Calculated properties

## orthorhombic AlLaO5Sr2 (No. 57)
an estimate of Ce³⁺'s light (r²SCAN+U ΔSCF and a learned potential's force constants, scaled to measurement) results
estimated energy of Ce³⁺'s 5d-4f emission: 2.57 eV